First-principles data

As4Te3 (R-3m), +1.6% biaxial strain in the (0001) plane by M06-SX → computed band gap 0.00 eV
K2Li2HfTe4 (C2/m) by SCAN → computed band gap 0.67 eV
Th4N2Bi2SO (C222) by LAK → computed band gap 0.49 eV
Hg3ZnS2Te2 (P3m1), (0001) biaxial strain, ε = +1.2% by vdW-DF2 → computed band gap 0.00 eV
Ti5Cu6Al (Immm) by HSE → computed band gap 0.00 eV
BaLuTe2F (P4/mmm) by r²SCAN → computed band gap 1.23 eV
MnRh3O8 (R-3m) by HSE → computed band gap 0.00 eV
TaMnIr2 (P4/mmm), spin-parallel state by r2SCAN+SOC → computed band gap 0.00 eV
AgVI4 (C2) by GGA-PBEsol → computed band gap 0.58 eV
Zr6C3N (C2) by r²SCAN → computed band gap 0.00 eV
Y2NiZn (P4/mmm) by WC → computed band gap 0.00 eV
Ba2ScAuSe6 (Fm-3m) by HSE → computed band gap 0.00 eV
Sc2FeAl4Ga2 (I4/mmm) by LDA → computed band gap 0.00 eV
GdCoPbSi2 (C2) by HISS → computed band gap 0.00 eV
Al4CO4 (Cmc21), +2% biaxial strain in the (001) plane by HSE → computed band gap 5.11 eV
Pd3Cd7 (Im-3m) by r²SCAN → computed band gap 0.00 eV
Ba2SrCu3As3 (R32), R32 ordering, 67% unlike pairs by HSE12s (remark: doubtful) → computed band gap 0.44 eV
Ti4AlN3 MAX phase, shear strain of +1.8% between the [1-100] and [11-20] directions by HISS → computed band gap 0.00 eV; vs expt.: unstrained Ti4AlN3 (P63/mmc): band gap 0 eV (a metal, no gap)
NbNi2 (Fd-3m) by LAK → computed band gap 0.00 eV
HfZr3STe7 (P3m1), at 6 GPa by GGA-PBEsol → computed band gap 0.00 eV
Au2InGaS4 (I-42m) by HSE → computed band gap 0.49 eV
Nb2TiMo (P4/mmm), on the lattice of Nb2WMo by PBEsol+DMFT → computed band gap 0.00 eV
sodium octafluorotantalate (C2/c), P = 4 GPa by HSE03 → computed band gap 6.89 eV
ScTlF6 (R-3), on the lattice of InTlF6 by HSE → computed band gap 6.06 eV
Mg4La4N4SO3 (Cm), +4.5% biaxial (001) strain at constant perpendicular cell length by PBEsol0 → computed band gap 2.43 eV
La2Ni4CuSi3 (P-4m2) by optB88-vdW → computed band gap 0.00 eV
Fe4Co3PdB4 (Amm2), shear strain of +1.8% between the [100] and [010] directions by r²SCAN → computed band gap 0.00 eV
Zn3Hg2S4Se (I-4m2) by HSE → computed band gap 1.28 eV
delafossite GaCuO2 (R-3m) by HISS+SOC → computed band gap 3.38 eV; vs expt.: band gap 2.55 eV (powder, optical absorption)
C5FeO5 (C2/c) by DD-r2SCANH → computed band gap 6.82 eV
silver(III) oxide (Fdd2), (100) biaxial strain, ε = +2% by HSE → computed band gap 1.69 eV
Ga2Al4N3As3 (P3m1) by GGA-PBEsol → computed band gap 0.00 eV